Simulation summary

At the r2SCAN+rVV10 level, FeCo₅Ga₂ [P4/mmm] shows a V/N of 11.4 Å3/atom.
At the r2SCAN+rVV10 level, PbSb2O6-type calcium metaantimonate [P3̄1m] shows a V/N of 13.2 Å3/atom. When it is measured, the volume is 13.27 Å³/atom (294 K, diffraction).
According to optB86b-vdW, Ti₃Mn [Fm3̄m] has a V/N of 14.8 Å3/atom.
At the r2SCAN+rVV10 level, Dy(CN₂)F [Cmcm] shows a V/N of 11.5 Å3/atom.
According to r2SCAN+U, Fe(SeO₃)F [P2₁/c] has a V/N of 12.9 Å3/atom. In experiments on Fe(SeO3)F (P21/c), the volume is 12.81 Å³/atom (293 K, diffraction).
According to r2SCAN+rVV10, Li₂Tl₂GeTe₄ [Ibam] has a V/N of 30.7 Å3/atom.
According to r2SCAN+rVV10, HgPb2Sb2 [I4/mmm] has a V/N of 34.9 Å3/atom.
According to r2SCAN+U, Li₄CrCl₆F [R3] has a V/N of 20.6 Å3/atom.